Calculated properties

When a sheet of TaWReS6 (Cm) (2 layers) is calculated with HSE06+D3(BJ), the calculated Eg (direct) is 1.820 eV.
Experiment gives bulk TlS (α-NaFeO2 type, R-3m) an optical gap of 1.0 eV (normal conditions, approximate, optical absorption). When TlSe-type TlS(101) surface (5.1 Å film) is calculated with PBEsol, the calculated Eg (direct) is 1.337 eV.
We ran PBEsol on the (100) surface of CdHgZn3Se5 (Imm2) (4.1 Å film) and found that its calculated Eg (direct) is 1.689 eV.
We ran HSE06 on 2H-YCuO₂(11-20) surface (5.3 Å film) and found that its calculated Eg (direct) is 3.153 eV.
We ran HISS on monoclinic PtGaS(100) surface (P2₁) (11.0 Å film) and found that its calculated Eg (direct) is 0.968 eV.
When tetragonal AgBSe₂ (I-42d) is calculated with HSE06, the calculated Eg (direct) is 2.643 eV.
We ran HSE06 on double perovskite Sr₂InNbO₆ (P2₁/c) and found that its calculated Eg (direct) is 5.502 eV.
We ran HSE06 on tetragonal GaAl₄As₃Sb₂(100) surface (I-4m2) (4.2 Å film) and found that its calculated Eg (direct) is 1.982 eV.
When monoclinic MgCdSSe(010) surface (Cm) (8.3 Å film) is calculated with HSE06, the calculated Eg (direct) is 3.218 eV.
We ran HSE06 on tetragonal BeAg₂SnTe₄ (I-42m) (remark: doubtful) and found that its calculated Eg (direct) is 0.296 eV.
We ran HSE06 on a (11-20) film of ScTlGeCl6 (about 10 Å thick (on the ordered crystal's own axes), with Br for the outermost Cl) and found that its calculated Eg (direct) is 4.173 eV.
We ran HSE06 on the (11-20) surface of InAl3PAs3 (P3m1) (8.1 Å film) and found that its calculated Eg (direct) is 2.339 eV.
We ran evGW0@PBEsol on hexagonal PbZnSe₂ (P6₃mc) and found that its calculated Eg (direct) is 1.874 eV.
When the (110) surface of Ca3SnSe4 (P4/mmm) (8.8 Å film) is calculated with HSE03, the calculated Eg (direct) is 1.226 eV.
When half-Heusler NaCdAs(110) surface (9.2 Å film) is calculated with SCAN+rVV10, the calculated Eg (direct) is 0.459 eV.
When SrSn2Se3 (P-3m1) is calculated with PBEsol, the calculated Eg (direct) is 0.290 eV.
We ran HSE06 on monoclinic La₃CuO₆(110) surface (P2/m) (9.5 Å film) and found that its calculated Eg (direct) is 2.277 eV.
We ran HSE06 on tetragonal CsCuBr₃ (I4/mmm) and found that its calculated Eg (direct) is 0.516 eV.
In experiments on bulk ZnTa2O6 (Pbcn), the band gap is 4.36 eV. We ran PBEsol on the (100) surface of ZnTa2O6 (P42/mnm) (7.1 Å film) and found that its calculated Eg (direct) is 3.161 eV.
When orthorhombic InGaAsSb(110) surface (P222₁) (17.3 Å film) is calculated with HSE06, the calculated Eg (direct) is 0.950 eV.
We ran HSE06 on hexagonal KZnP(11-20) surface (P6₃/mmc) (6.1 Å film) and found that its calculated Eg (direct) is 1.772 eV.
When the (010) surface of CdZn3S3Se (Cm) (7.8 Å film) is calculated with LDA, the calculated Eg (direct) is 2.121 eV.
We ran r2SCAN+D3(BJ) on a two-dimensional crystal of rhombohedral CBiO₃ (R-3m) (1 layer) and found that its calculated Eg (direct) is 2.924 eV.
As measured, Cs2SnCl2I2 (I4/mmm) has an optical gap of 2.62 eV. When Cs2SnCl2I2 (I4/mmm) is calculated with HSE06, the calculated Eg (direct) is 2.282 eV.
We ran rMS-RPBEl on hexagonal BaTlSb (P6₃mc) and found that its calculated Eg (direct) is 1.144 eV.
We ran GW (G0W0@PBE) on a film with its surfaces parallel to the (010) planes of KLi₂Sb (about 14 Å thick (on the ordered crystal's own axes), with In for the outermost Li) and found that its calculated Eg (direct) is 2.106 eV.
We ran HSE06 on InGa2P2Sb (Cm) and found that its calculated Eg (direct) is 1.152 eV.
We ran EV93 on tetragonal Li₂HgSiSe₄(100) surface (I-42m) (14.3 Å film) and found that its calculated Eg (direct) is 1.068 eV.
When a two-dimensional crystal of monoclinic HfS₂Br₂ (C2/m) (1 layer) is calculated with GLLB-SC, the calculated Eg (direct) is 3.063 eV.
When rhombohedral Ga₃Al₂PSb₄(11-20) surface (R3m) (6.4 Å film) is calculated with HISS+SOC, the calculated Eg (direct) is 0.911 eV.
When the (100) surface of Sr2OTe (Cmcm) (10.6 Å film) is calculated with HSE06, the calculated Eg (direct) is 1.961 eV.
When trigonal SrSn₂Te₃ (P-3m1) is calculated with PBEsol, the calculated Eg (direct) is 0.586 eV.